Within HSE06+D3, Te2Se (P63mc) (+1.5% uniaxial strain along [0001]) is found to have a lattice constant a of 4.034 Å, a lattice constant c of 12.99 Å, a density of 6.060 g/cm³, a mean distance to the nearest neighbour of 2.870 Å, a shortest distance from Se to its first shell of neighbours of 2.816 Å and a longest distance from Se to its first shell of neighbours of 2.816 Å.

Within DFT-r2SCAN, NiGaSe2 (Fdd2) is found to have a lattice constant a of 7.797 Å, a lattice constant b of 7.804 Å, a lattice constant c of 10.98 Å, a density of 5.693 g/cm³ and a mean distance to the nearest neighbour of 2.350 Å.

Within DFT-PBEsol, CdHg2ZnTe4 (R3m) is found to have a lattice constant a of 4.528 Å, a lattice constant c of 44.38 Å, a density of 6.887 g/cm³ and a mean distance to the nearest neighbour of 2.746 Å.

Within DFT-r2SCAN, TiNi4Au (F-43m) (at 10 GPa) is found to have a lattice constant a of 6.553 Å, a density of 11.32 g/cm³ and a mean distance to the nearest neighbour of 2.450 Å.

Within DFT-r2SCAN, TiNiCu4Al2 (Pmmm) is found to have a lattice constant a of 3.456 Å, a lattice constant b of 5.330 Å, a lattice constant c of 5.512 Å, a density of 6.783 g/cm³, a mean distance to the nearest neighbour of 2.566 Å and a shortest distance from Cu to its first shell of neighbours of 2.551 Å.

Within DFT-r2SCAN, CaNi2AlGa (I-4m2) is found to have a lattice constant a of 4.022 Å, a lattice constant c of 10.15 Å, a density of 5.140 g/cm³ and a mean distance to the nearest neighbour of 2.528 Å.

Within DFT-r2SCAN, TiTaNbN3 (P3m1) is found to have a lattice constant a of 3.054 Å, a lattice constant c of 7.673 Å, a density of 9.745 g/cm³, a mean distance to the nearest neighbour of 2.157 Å, a shortest distance from N to its first shell of neighbours of 2.116 Å and a longest distance from N to its first shell of neighbours of 2.243 Å.

CuPtPd4Au2 (I4/mmm) was studied in DFT-r2SCAN, where its lattice constant a equals 3.946 Å, its lattice constant c equals 15.62 Å, its density equals 14.72 g/cm³ and its mean distance to the nearest neighbour equals 2.717 Å.

Within DFT-r2SCAN, Ti2Co3Al (Cmmm) is found to have a lattice constant a of 4.147 Å, a lattice constant b of 12.44 Å, a lattice constant c of 2.950 Å, a density of 6.534 g/cm³ and a mean distance to the nearest neighbour of 2.526 Å.

Within DFT-HSE06, LaMoN3 (P21/m) (+1% biaxial strain in the (001) plane) is found to have a lattice constant a of 5.843 Å, a lattice constant b of 3.914 Å, a lattice constant c of 7.809 Å, a density of 5.464 g/cm³, a mean distance to the nearest neighbour of 1.970 Å and a shortest distance from La to its first shell of neighbours of 2.440 Å.

Within r2SCAN+D3(BJ), Sr3Bi2Se6 (R-3m) (+2.4% uniaxial strain along [1-100]) is found to have a lattice constant a of 4.369 Å, a lattice constant c of 60.83 Å, a density of 5.806 g/cm³, a mean distance to the nearest neighbour of 3.012 Å, a shortest distance from Se to its first shell of neighbours of 2.879 Å and a longest distance from Se to its first shell of neighbours of 3.151 Å.

Within DFT-r2SCAN, Co3Si (P63/mmc) (+1% uniaxial strain along [0001]) is found to have a lattice constant a of 4.881 Å, a lattice constant c of 3.948 Å, a density of 8.353 g/cm³, a mean distance to the nearest neighbour of 2.425 Å, a shortest distance from Si to its first shell of neighbours of 2.427 Å and a longest distance from Si to its first shell of neighbours of 2.441 Å. When unstrained Co3Si (P63/mmc) is measured, a = 4.98, c = 4.07 Å (powder).